Computed values

GGA-PBEsol gives ordered NbCoSi0.5Ge0.5 [P-4m2] (uniaxial strain ε = +1.2% along [001]) (remark: doubtful) an electron effective mass m* of 0.24 m_0.

LDA predicts that CTe2 [Pbcn] (remark: doubtful) has an electron effective mass m* of 0.82 m_0.

r²SCAN predicts that Sn4Au3CuLa2 [P-4m2] (-1.6% (110) biaxial strain) has a relative change in the (110) interplanar spacing of 1.766 %.

r²SCAN predicts that Ti4MoGeSi2 [Imm2] has a cell parameter a of 3.680 angstrom, a unit cell dimension b of 4.261 angstrom, a unit-cell parameter c of 15.37 angstrom, a density of 5.737 g cm⁻³, a mean nearest-neighbor separation of 2.653 angstrom and a minimum distance from Si to its nearest neighbors of 2.651 angstrom.

r²SCAN gives AlGdH6 [R-3m] a C44 of 40.37 GPa, a maximum spin magnetic moment on a single atom of 6.756 μ_B, a polycrystalline Poisson's ratio ν (Hill average) of 0.202, a polycrystalline longitudinal sound velocity of 5.734 km/s, a S-wave velocity of the polycrystalline material of 3.503 km/s and a Debye characteristic temperature from elastic data of 562.2 K.

r²SCAN predicts that MnSc6As2 [P-62m] has a density of states N(E) averaged over approximately EF ± 0.2 eV of 0.662 states/eV per atom.

TPSSh gives AgRb4I5 [Immm] a calculated bandgap of 3.31 eV.

HISS predicts that Mg3Y2Lu2Co2 [Pm] (remark: doubtful: it includes the strain energy of another functional's geometry) has an energy relative to the P2/m ordering of -4.321 meV/atom.

HSE predicts that Pb2TiCaO6 [F-43m] has a cell volume per atom of 13.2 Å^3/atom.

rev-vdW-DF2 predicts that Hf2CSe MAX phase has a density of states N(E) averaged over approximately EF ± 0.2 eV of 0.176 states/eV per atom.

RS-DDH gives PdCs2IClBr2 [Pm] a calculated min. direct gap of 4.058 eV.

GGA-PBEsol predicts that Co3Ge [Pm-3m] has a density of states N(E) averaged over approximately EF ± 0.2 eV of 1.665 states/eV per atom, a mean Fermi speed of 1.443 10⁵ m/s, an electron spin polarization in an energy window around EF of -56.44 %, a G_Hill of 85.74 GPa, a Hill Young's modulus EH of 215.6 GPa and a C11 of 227.8 GPa.

PET-MAD-S 1.6 (machine-learned potential) gives TlPd7 [Fm-3m] a minimum optical phonon frequency ω_min at the Γ point (imaginary modes negative) of 75.94 1/cm.

PET-OMat-S (machine-learned potential) predicts that FeVMn4Ge2N2 [I422] has a cell volume per atom of 11.1 Å^3/atom.

rev-vdW-DF2 gives Mo2STe3 [P3m1] (+3% biaxial strain in the (0001) plane, other dimensions held) a strain energy of 21.30 meV/atom and an avg. in-plane stress (+ = tension) of 4.633 GPa.

r²SCAN predicts that SnHf3O8 [R-3m] has a heat of formation of -3.28 eV/atom.

r2SCAN+D3(BJ) predicts that ZnGeH6 [R-3] has a cell volume per atom of 10.0 Å^3/atom.

GGA-PBEsol gives Au6NiPd [I4/mmm] (-2% (001) biaxial strain) a cell volume per atom of 15.8 Å^3/atom.

GGA-PBEsol predicts that CdGeO3 [R-3c] (at p = 5 GPa) (remark: without LO-TO splitting) has a highest Γ-point phonon frequency of 754 1/cm.

r²SCAN predicts that AuSbTe2 [Cmmm] (remark: doubtful) has a mean Fermi speed of 8.903 10⁵ m/s.

MACE-MPA-0 (machine-learned potential) predicts that Sb2GaPAs2 [Imm2] (remark: doubtful: it relaxed to a cell whose proportions differ from the given one's by over 8%) has a cell volume per atom of 28.9 Å^3/atom.

PET-OMat-S (machine-learned potential) predicts that Mn2CoZnC [P4/mmm] (remark: without LO-TO splitting) has a highest Γ-point phonon frequency of 664 1/cm.

GGA-PBEsol predicts that Al4Co8Nb3Ti [Pm-3m] has a magnetic moment of 0.44 μB/atom.

GGA-PBEsol gives CrPt6Tl [P4/mmm] a density of states N(E) averaged over approximately EF ± 0.2 eV of 1.121 states/eV per atom, an electron spin polarization in an energy window around EF of 47.30 %, a maximum spin magnetic moment on a single atom of 2.415 μ_B and an orbital contribution to the magnetic moment of the most magnetic element of 0.141 μ_B.

rVV10 predicts that C7H8S [P21] (+3.6% biaxial strain in the (010) plane) has a cell volume per atom of 10.4 Å^3/atom.

LMBJ predicts that ordered Cd0.75Hg0.25S0.5Te0.5 [Pmm2] has an electron effective mass m* of 0.16 m_0.

TASK gives BeCd6S3Te4 [R3m] (at p = 8 GPa) a calculated min. direct gap of 1.369 eV.

HSE gives BiMg2KRbSb [Aem2] a calculated min. direct gap of 1.358 eV.

PET-MAD-S 1.6+D3(BJ) (machine-learned potential) gives wurtzite ZnSe [P63mc] (-0.75% uniaxial strain along [1-100]) a cell volume per atom of 22.3 Å^3/atom. Experimentally, unstrained ZnSe (P63mc) has a volume of 22.39 Å³/atom (diffraction).

HSE03 predicts that Ta2PbKO6 [Fm-3m] has a calculated bandgap of 0.00 eV.

MACE-MPA-0+D3(BJ) (machine-learned potential) gives TeF6 [Im-3m] (at p = 6 GPa) a minimum optical phonon frequency ω_min at the Γ point (imaginary modes negative) of -111.0 1/cm.

BLYP gives FeNi3S4 [I-42m] (remark: doubtful: it includes the strain energy of another functional's geometry) a heat of formation of -0.33 eV/atom.